Calculated properties

Rb2CdZn2O4 in C2/m, #12, neutral O_i, 36-atom simulation cell
functional: PBEsol0
calculated widest gap near the Fermi level: 3.348 eV
calculated gap between filled and empty levels: 3.348 eV

Ga2Te5 in I4/m, #87
functional: hybrid DFT (HSE06)
calculated widest gap near the Fermi level: 1.688 eV
calculated gap between filled and empty levels: 1.688 eV
lab value: Ga2Te5 (I4/m): smallest direct gap 1.36 eV (film, optical absorption corrected for scattering)

CaAg6In6 in C2/m
functional: DFT (r2SCAN)
density of states within about 0.4 eV of the Fermi level: 0.314 states/eV per atom

Ir3Rh5Co8 in P3m1, #156
functional: vdW-DF-C09
density of states within about 0.4 eV of the Fermi level: 1.230 states/eV per atom
spin polarisation near the Fermi level: -18.63 %
largest spin moment on one atom: 1.700 μB

Hf4Zr4MoW3Ir4 in P-43m
functional: PET-MAD-S 1.6 (machine-learned potential)
formation energy: -0.45 eV/atom

NdAuSb2 in P4/nmm, #129
functional: hybrid DFT (HSE06)
remark: doubtful: the run may have ended in a false, metastable or unconverged electronic or spin state
density of states within about 0.2 eV of the Fermi level: 1.031 states/eV per atom
spin polarisation near the Fermi level: 69.37 %
largest spin moment on one atom: 3.343 μB

CaNi3Al2 in P6/mmm, #191, Ba_Ca, 1 out of 6
functional: hybrid DFT (HSE06)
density of states within about 0.4 eV of the Fermi level: 0.289 states/eV per atom

perovskite NaCoF3, (100) slab, film thickness 11.2 Å
functional: r²SCAN+rVV10
remark: not the ground state
ionization energy: 5.27 eV

cubic antiperovskite PdCu3N, B_N, 1 out of 7
functional: DFT (r2SCAN)
lattice constant a: 3.852 Å
mean distance from the doped site to its 6 nearest neighbours: 1.954 Å
change in volume per atom: 0.636 %

CaRuCoSi2 in I-4m2, #119
functional: BLYP
calculated band gap: 0.00 eV

BaMnWO6 in P312, #149
functional: PBEsol+DMFT
largest lasting moment of a d shell in the paramagnet: 2.947 μB
largest instantaneous moment of a d shell: 3.150 μB

Nb10Si6C in P-31m, #162, neutral Va_Si, 34-atom supercell, referenced to the pure elements
functional: DFT (r2SCAN)
formation energy: 3.47 eV

Mg2Sc2Ir4B in I4/mmm, #139, (101) slab, film thickness 4.7 Å
functional: optB88-vdW
work function: 4.62 eV

SrCaSi in F-43m, #216, (110) slab, film thickness 5.2 Å
functional: hybrid DFT (HSE06)
mean distance to the nearest neighbour: 3.005 Å
distance between the film's outermost nuclei: 3.017 Å
shortest distance between two atoms: 2.933 Å

LaNiBi in F-43m
functional: hybrid DFT (HSE06)
calculated band gap: 0.58 eV

KLi2AsBr6 in R-3, #148, (11-20) slab, film thickness 6.7 Å
functional: hybrid DFT (HSE06)
electron affinity: 3.67 eV

face-centered cubic Pd, (111) slab, film thickness 8.9 Å
functional: DFT (r2SCAN)
density of states within about 0.2 eV of the Fermi level: 2.285 states/eV per atom

Pb2SeTe in C2/m, (010) surface, 4.4 Å film
functional: DFT (r2SCAN)
ionization energy: 4.97 eV

Ba3SrNb2O9 in P-3m1, Re substituting for Nb, 25% Re
functional: DD-RSH-CAM
remark: doubtful: differences from other cells or methods may come from unequal k-meshes, smearings or other settings
largest spin moment on one atom: 1.084 μB

CaC12 in P6/mmm, #191, free-standing 2D crystal, thickness 1 layer
functional: rev-vdW-DF2
formation energy: -0.03 eV/atom

MnP-type NiSi in Pnma, #62, (001) slab, film thickness 13.8 Å
functional: DFT (PBEsol)
surface energy: 2.14 J/m2

Y5Ir2, (001) film, about 7 Å thick, with Cu for the outermost Ir
functional: DFT (PBEsol)
mean distance to the nearest neighbour: 2.725 Å
height between the outermost atoms: 5.661 Å
distance from a replaced site to the nearest atom of the rest of the film: 2.737 Å

MgZrTa2O8 in P2, neutral Ta vacancy (site 1 of 2), 24-atom cell, from the pure elements
functional: hybrid DFT (HSE06)
remark: doubtful: it includes the strain energy of another functional's geometry
formation energy: 18.70 eV

Sn5Ge2Si5 in P1, #1, Tl_Sn (site 1 of 5), 1 out of 10
functional: DFT (LDA)
remark: doubtful: it includes the strain energy of another functional's geometry
substitution energy: 0.84 eV